Computed values

Q: What does PW91 give for Mo₂Ru₃ (No. 166) (-2% biaxial strain in the (10-10) plane)?
A: The calculated bandgap is 0.0 eV.

Task: estimate the DFT-PBEsol result for Pb₂ZrSnO₆ (No. 123).
Answer: D_calc 8.630 g/cm^3, average nearest-neighbour interatomic distance 2.210 Å, lattice parameter a 4.122 Å, lattice constant c 8.160 Å and ⟨dNN⟩ (Sn site, 6-fold coordination) 2.045 Å

Q: What does vdW-DF-cx give for LiYAgP₂ (No. 47)?
A: The bulk modulus is 81 GPa.

Q: What does DFT-PBEsol give for half-Heusler ErNiBi?
A: The mean density of states in a window of roughly ±0.2 eV centred on EF is 1.785 states/eV per atom, the Fermi velocity averaged over the Fermi surface is 0.996 10⁵ m/s, the spin polarisation near the Fermi level is -82.01 % and the maximum local spin moment is 2.596 μ_B.

Q: What does AM05 give for body-centered cubic elemental rubidium?
A: The atomic volume is 91 Å3/atom.
In the lab, Rb (Im-3m) shows a volume of 88.14 Å³/atom (77 K, diffraction).

Task: estimate the DFT-r2SCAN result for PbSc₂B₂O₇ (No. 155).
Answer: formation energy -2.8 eV per atom

Task: estimate the DFT (LDA) result for GaSb (gallium(III) antimonide) (No. 59).
Answer: mean density of states in a window of roughly ±0.4 eV centred on EF 0.426 states/eV per atom

Task: estimate the PET-OMat-S+D3(BJ) (machine-learned potential) result for CdTe (cadmium(II) telluride) (+2.4% uniaxial strain along [001]).
Answer: atomic volume 35 Å3/atom
In the lab, unstrained CdTe (F-43m) shows a volume of 34.01 Å³/atom (diffraction).

Q: What does AM05 give for B1 baria?
A: The atomic volume is 21 Å3/atom.

Q: What does PBE+U give for BaLa₂FeO₅ (No. 127)?
A: The atomic volume is 16 Å3/atom.

Q: What does DFT-PBEsol give for W₃Re (No. 10)?
A: The bulk modulus is 339 GPa.

Q: What does MACE-MPA-0 (machine-learned potential) give for BSbO4 (P6422) (remark: without LO-TO splitting)?
A: The highest optical phonon frequency at Γ is 975 1/cm.

Task: estimate the PET-OMat-S (machine-learned potential) result for RuCoPdSi₆ (No. 107) (+1.2% biaxial strain in the (110) plane).
Answer: atomic volume 15 Å3/atom

Q: What does DFT-PBE give for cubic strontium titanium trioxide (No. 221) (remark: without LO-TO splitting)?
A: The highest optical phonon frequency at Γ is 509 1/cm.
When it is measured, the highest zone-centre phonon is 546.1 cm⁻¹ (cubic perovskite, single crystal, 300 K, FTIR reflectivity).

Q: What does rSCAN give for LaMn₂Ge₂ (No. 139)?
A: The magnetic moment is 1.3 Bohr magnetons per atom.
Experiment gives it a saturation moment per atom of 0.62 μB (single crystal, 0 K, magnetization).

Q: What does WC give for W₃Mo₅ (No. 35) (+3.6% uniaxial strain along [100])?
A: The mean density of states in a window of roughly ±0.2 eV centred on EF is 0.638 states/eV per atom.